DFT results

Within LDA, GaAlP₂ [No. 156] (-2% (0001) biaxial strain) is found to have an electron effective mass m* of 0.27 m_e. Within vdW-DF2, Mn₅Co [No. 38] is found to have an E_f of 0.00 eV per atom. Within OFR2, MnNi7 [Fm-3m] (at 16 GPa) is found to have a total magnetic moment per atom of 0.97 μ_B/atom. Within DSH, C₁₂H₁₆CdN₂O₈ [No. 12] is found to have a theoretical lowest direct band-gap energy E_dir of 6.829 eV. CaEuFe₄Si₄ [No. 65] was studied in SCAN+rVV10, where its total magnetic moment per atom equals 1.02 μ_B/atom. Ba₄Ga₆O₁₂S [No. 217] (keeping the Sr₄Ga₆O₁₂S lattice) was studied in r2SCAN, where its ⟨dNN⟩ equals 1.997 Å and its mean bond length between the Ba site and its 3 nearest neighbours equals 2.579 Å. Within LAK, stillwellite-type CaBPO₅ (remark: doubtful: it includes the strain energy of another functional's geometry) is found to have an E_f of -2.92 eV per atom. Within r²SCAN+D3(BJ), C4H4I2ZnN2 [C2/c] is found to have a mean atomic volume of 14.8 A^3/atom. Within PBEsol, MgPbSn₂Te₄ [No. 74] (Imma-ordered, unlike-pair fraction 62%) is found to have an energy relative to the P2/m ordering of 1.556 meV per atom. IrNi5 [P-62m] (at 16 GPa) was studied in HSEsol (remark: doubtful: the cell isn't fully relaxed), where its DOS within ~0.2 eV of EF equals 0.426 states/eV per atom, its spin polarisation near the Fermi level equals -49.54 % and its maximum spin magnetic moment on a single atom equals 0.944 μB. LaCdIn2Al4 [P4/mmm] (+1.5% uniaxial strain along [110]) was studied in r2SCAN, where its average transverse strain equals -0.527 %. Within r²SCAN+rVV10, HfTiSnS₆ [No. 156] is found to have an E_f of -1.33 eV per atom. C₈H₇ClO₂Ru [No. 2] (+3% (001) biaxial strain) was studied in HSE06+D3(BJ), where its electron effective mass m* equals 2.81 m_e. RbMg4P3 [R-3m] was studied in B3PW91, where its theoretical lowest direct band-gap energy E_dir equals 2.541 eV. Ta2Pt2S6TeSe [Cm] was studied in HSE06, where its E_f equals -0.65 eV per atom. La₄RhCu₃ [No. 25] was studied in HSE06, where its mean atomic volume equals 25.3 A^3/atom. zincblende MgTe (-0.5% (110) biaxial strain) was studied in PBEsol, where its mean atomic volume equals 33.2 A^3/atom. When unstrained MgTe (P63mc) is measured, the volume is 32.42 Å³/atom (diffraction). Within rVV10, C₂₄H₁₅NF₆O₈S₈ [No. 2] is found to have a lowest optical-branch frequency at the BZ center (negative for an imaginary mode) of -926.3 cm⁻¹. SrLaGaO₄ [No. 107] (keeping the SrLaAlO₄ lattice) was studied in r2SCAN, where its lowest optical-branch frequency at the BZ center (negative for an imaginary mode) equals 119.7 cm⁻¹, its ⟨ε∞⟩ equals 4.204, its mean long-wavelength refractive index equals 2.050 and its birefringence (ne − no) equals 0.040. In the lab, unstrained SrLaGaO4 (tetragonal, I4/mmm) shows an electronic permittivity of 4.54 (along a, infrared reflectance). In the lab, unstrained SrLaGaO4 (alloy, I4/mmm) shows a refractive index of 2.053 (along c, ellipsometry at 488 nm). Sr₃Ga₂As₄ [No. 15] (+0.8% (100) biaxial strain) was studied in PBEsol, where its hole eff. mass (directional harmonic avg.) equals 0.198 m_e, its elastic strain energy equals 0.861 meV per atom and its mean in-plane stress σ∥ (positive = tensile) equals 0.737 GPa. Within PBEsol, BaZrO₃ [No. 140] (+2.25% [100]/[001] shear strain) is found to have a theoretical lowest direct band-gap energy E_dir of 3.237 eV. In the lab, unstrained BaZrO3 (cubic perovskite, Pm-3m) shows a smallest direct gap of 5.3 eV (Gamma-Gamma). wolframite-type NiMoO₄ (ε_[010] = -0.8%, uniaxial) was studied in SevenNet-0 (machine-learned potential), where its mean atomic volume equals 11.1 A^3/atom. In₃GaP₄ [No. 38] (+0.75% (001) biaxial strain) was studied in r2SCAN, where its lowest optical-branch frequency at the BZ center (negative for an imaginary mode) equals 57.09 cm⁻¹. LaPdInGa₂ [No. 44] was studied in PBEsol, where its E_f equals -0.70 eV per atom.